Calculated properties

Within rVV10, Bi1 Se3 Si1 [R-3] is found to have an elastic tensor component C13 of 15.15 GPa, an elastic tensor component C33 of 32.26 GPa, an elastic tensor component C44 of 10.14 GPa and a Poisson's ratio from the Hill-averaged bulk and shear moduli of 0.290.
Within PET-MAD-S 1.6 (machine-learned potential), ordered Na0.5Li0.5SnBr3 [R3] is found to have a Voigt–Reuss–Hill shear modulus of 3.41 GPa, an isotropic Young's modulus in the Voigt–Reuss–Hill (VRH) scheme of 8.61 GPa, an elastic tensor component C11 of 15.09 GPa, an elastic tensor component C12 of 7.53 GPa, an elastic tensor component C13 of 2.90 GPa and an elastic tensor component C33 of 6.11 GPa.
Nb1 O6 Pb2 Ti1 [P4/mmm] (+2% biaxial strain in (001), no Poisson relaxation) was studied in SCAN+rVV10, where its electronic density of states near the Fermi level (within about 0.2 eV) equals 0.273 states/eV per atom, its ΔE vs. the undeformed cell equals 13.66 meV per atom and its average in-plane normal stress (+ tensile, − compressive) equals 8.280 GPa.
Br6 Rb3 Y1 [R-3] was studied in DFT-HSE06, where its min. optical phonon freq. at Γ (imag. as negative) equals 33.52 cm⁻¹.
Within PET-MAD-S 1.6 (machine-learned potential), H2 Na1 P1 [Imm2] (remark: without LO-TO splitting) is found to have a highest optical phonon frequency at Γ of 2352 cm⁻¹.
Within GFN1-xTB (tight binding), B3N2P [Imm2] is found to have a Voigt–Reuss–Hill shear modulus of 230.3 GPa, an isotropic Young's modulus in the Voigt–Reuss–Hill (VRH) scheme of 538.7 GPa, a Poisson's ratio from the Hill-averaged bulk and shear moduli of 0.170, an empirical-model Hv of 34.77 GPa and a polycrystalline longitudinal sound velocity of 13.35 km s⁻¹.
Al1 Cu1 Ni2 [I4/mmm] was studied in DFT-PBEsol, where its average volume per atom equals 11.2 Å^3/atom.
Within PET-OMat-S+D3(BJ) (machine-learned potential), SrCa2Bi2 [P-3m1] is found to have a min. optical phonon freq. at Γ (imag. as negative) of 56.78 cm⁻¹, a lattice thermal conductivity at 300 K, averaged over x, y and z of 2.543 W m-1 K-1, a lattice thermal conductivity perpendicular to the c axis at 300 K of 2.485 W m-1 K-1, a c-axis κ_lat at 300 K of 2.659 W m-1 K-1 and a direction-averaged lattice contribution to the thermal conductivity at 300 K with every element isotopically pure of 2.550 W m-1 K-1.
Ag2CdSnS4 [I-42m] was studied in DFT-r2SCAN, where its average volume per atom equals 24.6 Å^3/atom.
Within DFT-PBEsol, BeCd2Zn5Se8 [R3m] is found to have a directional harmonic mean hole mass ⟨1/mh*⟩⁻¹ of 0.300 m₀, a Voigt–Reuss–Hill shear modulus of 24.75 GPa, an isotropic Young's modulus in the Voigt–Reuss–Hill (VRH) scheme of 65.48 GPa, an elastic tensor component C11 of 96.59 GPa and an elastic tensor component C12 of 42.73 GPa.
L11 CuNi was studied in DFT-HSE06, where its calculated electronic band gap equals 0.00 eV.
Experiment gives GaP0.4As0.6 (alloy, F-43m) a band gap of 1.91 eV (300 K). Within DFT-r2SCAN, ordered GaP0.4As0.6 [R3m] is found to have a calculated minimum direct band gap of 1.359 eV.
Within DFT-r2SCAN, AgLa2Zn3Al4 [P-4m2] is found to have a ρph(300 K) in the ab plane of 16.57 μΩ·cm, a phonon-limited electrical resistivity ρc at 300 K of 23.45 μΩ·cm, an electron-phonon coupling strength λ of 0.316 and a mean free path of electrons at 300 K of 9.428 nm.
Within PET-OMat-S (machine-learned potential), Al1 Pt2 Rh1 [P4/mmm] is found to have an average volume per atom of 14.7 Å^3/atom.
Ca1 La3 [P-6m2] was studied in PET-OMAD-S (machine-learned potential), where its ΔHf equals 0.03 eV atom⁻¹.
In experiments on O7 Sr2 Ta2 (Cmcm) at ambient pressure, the band gap is 4.6 eV. O7 Sr2 Ta2 [Cmcm] (external pressure of 20 GPa) was studied in DFT-r2SCAN, where its calculated minimum direct band gap equals 3.142 eV.
LiNbOsSn [F-43m] was studied in MACE-MPA-0 (machine-learned potential), where its average volume per atom equals 15.8 Å^3/atom.
Within DFT-PBEsol, Y2Sc2GaN5 [Immm] (remark: without LO-TO splitting) is found to have a highest optical phonon frequency at Γ of 643 cm⁻¹.
Hg1 O6 Ra2 Se1 [Fm-3m] was studied in HISS+SOC (remark: doubtful), where its calculated electronic band gap equals 1.30 eV.
Al3GaO4 [P1] was studied in DFT-HSE06, where its calculated minimum direct band gap equals 3.715 eV.
Within DFT-HSE06, As1 Cd1 P1 Si1 [I2_12_12_1] (fixed MgSiPAs cell) is found to have a calculated minimum direct band gap of 1.719 eV.
Al2 Cu1 P1 Se2 [I-4m2] was studied in vdW-DF2, where its average volume per atom equals 23.9 Å^3/atom.
In4AuSb5 [I-4] was studied in PET-MAD-S 1.6 (machine-learned potential), where its min. optical phonon freq. at Γ (imag. as negative) equals 43.49 cm⁻¹.
Al3 Ga1 N3 P1 [Cm] was studied in DFT-r2SCAN, where its min. optical phonon freq. at Γ (imag. as negative) equals 148.2 cm⁻¹.
Within r2SCAN+rVV10, PtRh4Ti5 [P4/mmm] is found to have a ΔHf of -0.79 eV atom⁻¹.
Within DFT-PBEsol, Pt1 Rh2 [I4/mmm] is found to have a ρ0λ averaged over transport directions of 3.548 10⁻¹⁶ Ω m², an in-plane ρ0 × λ (⊥ c) of 3.341 10⁻¹⁶ Ω m², a bulk resistivity × MFP, c direction of 4.051 10⁻¹⁶ Ω m², a Poisson's ratio from the Hill-averaged bulk and shear moduli of 0.289, a polycrystalline longitudinal sound velocity of 5.535 km s⁻¹ and a polycrystalline transverse sound velocity of 3.015 km s⁻¹.
Within DFT-PBEsol, ordered RuAl0.25Ga0.75 [Im-3m] is found to have a bulk elastic modulus of 228 GPa.
Al1 Co1 Ir1 Zr1 [F-43m] was studied in DFT-PBEsol, where its ΔHf equals -0.72 eV atom⁻¹.
Within PET-OMat-S (machine-learned potential), Ba2CaCl6 [P-62m] is found to have an average volume per atom of 27.5 Å^3/atom.
Within PET-OMAD-S (machine-learned potential), Al3 Cd1 Ru2 [P4/mmm] is found to have a Voigt–Reuss–Hill shear modulus of 75.82 GPa, an isotropic Young's modulus in the Voigt–Reuss–Hill (VRH) scheme of 193.3 GPa, an elastic tensor component C11 of 261.7 GPa, an elastic tensor component C12 of 100.0 GPa, an elastic tensor component C13 of 105.3 GPa and an elastic tensor component C33 of 168.8 GPa.
Within DFT-HSE06, wurtzite CdTe [P6_3mc] (+3% biaxial strain in (11-20), no Poisson relaxation) is found to have a min. optical phonon freq. at Γ (imag. as negative) of 34.18 cm⁻¹.
Sc2Zr2FeRuCo2 [I4mm] was studied in PET-OMat-S (machine-learned potential), where its average volume per atom equals 16.1 Å^3/atom.